Computed values

formula & space group & system & theory & cell volume per atom [A^3/atom] & measured \\
\hline
TaVW2 & Pmmm & - & r2SCAN meta-GGA & 15.8 & - \\
Ga6PAs5 & No. 8 & ε_biax = -2.25% in the (001) plane & DFT (PBE) & 22.4 & - \\
ordered Ge0.25Si0.75O2 & No. 10 & - & DFT (PBEsol) & 8.3 & - \\
In2AsP & P3m1 & -1% biaxial strain in the (0001) plane & r2SCAN meta-GGA & 26.7 & - \\
Ga8P3As2Sb3 & Pm & - & SevenNet-0 (machine-learned potential) & 24.5 & - \\
Mn2ZrWO8 & No. 38 & - & DFT (PBE) & 13.9 & - \\
LuPb2TaO6 & R3 & - & DFT (PBE) & 15.7 & - \\
Cu3Au-type Ni3Mn & - & ε_biax = +0.5% in the (111) plane & MACE-MPA-0 (machine-learned potential) & 11.5 & unstrained Ni3Mn (Pm-3m): volume = 11.60 Å³/atom (diffraction) \\
NbVSe4 & No. 187 & - & PBE+D3(BJ) & 20.3 & - \\
Fe4Co3Pt & No. 65 & under uniaxial strain of -1% in the [010] direction & DFT (PBE) & 12.1 & - \\
ordered Ta0.5Nb0.5N & No. 187 & under uniaxial strain of +3% in the [11-20] direction & PET-OMat-S (machine-learned potential) & 11.2 & - \\
ScNbS4 & No. 10 & - & rev-vdW-DF2 & 20.6 & - \\
NbPt3 & Pm-3m & - & MACE-MPA-0 (machine-learned potential) & 16.0 & NbPt3 (P21/m): volume = 15.35 Å³/atom (diffraction) \\
IrNi2Cu2Al5 & No. 8 & ε_biax = -1% in the (001) plane & PET-OMat-S (machine-learned potential) & 13.7 & - \\
ScGa3O6 & Cm & +3% biaxial strain in the (001) plane & DFT (PBEsol) & 11.0 & - \\
α-Si3N4 & - & - & SevenNet-0 (machine-learned potential) & 10.7 & volume = 10.49 Å³/atom (diffraction) \\
Zr2Rh & I4/mcm & - & revTPSS & 19.4 & - \\
ordered Hg0.5Cd0.5Te & No. 186 & - & Stillinger-Weber (force field) & 33.8 & - \\
Pb2HfSnO6 & No. 123 & under an applied pressure of 15 GPa & PET-OMAD-S (machine-learned potential) & 12.7 & - \\
AlBP2 & No. 51 & - & rev-vdW-DF2 & 19.3 & - \\
WZn3 & Pm-3m & - & DFT (PBE) & 14.2 & - \\
Hg4S2TeSe & No. 115 & ε_biax = +3.6% in the (110) plane & DFT (PBEsol) & 28.9 & - \\
Zr8Al2C3N3 & No. 164 & - & DFT (PBEsol) & 14.5 & - \\
NiAl7 & No. 187 & ε_biax = +2.25% in the (0001) plane & DFT (PBEsol) & 15.7 & - \\
ScBi2FeO6 & No. 146 & ε_biax = +2% in the (0001) plane & DFT (PBE) & 14.0 & - \\
Ga6AlAs6Sb & No. 8 & ε_biax = +0.8% in the (001) plane & DFT (PBEsol) & 24.0 & - \\
Ga2SiTe & P3m1 & -1% biaxial strain in the (0001) plane & r²SCAN+rVV10 & 25.0 & - \\
Na3As & Fm-3m & - & r2SCAN meta-GGA & 22.2 & Na3As (P63/mmc): volume = 25.17 Å³/atom (diffraction) \\
Ta2O5 & Cmcm & - & CHGNet 0.3.0+D3(BJ) (machine-learned potential) & 14.2 & Ta2O5 (Pmmm): volume = 12.73 Å³/atom (diffraction) \\
TiWRu2 & P4/mmm & - & DFT (PBE) & 14.8 & - \\
BeSe & No. 225 & - & PBEsol+D3 & 14.2 & - \\
Zn2VGe2 & No. 44 & - & PET-OMat-S (machine-learned potential) & 17.3 & - \\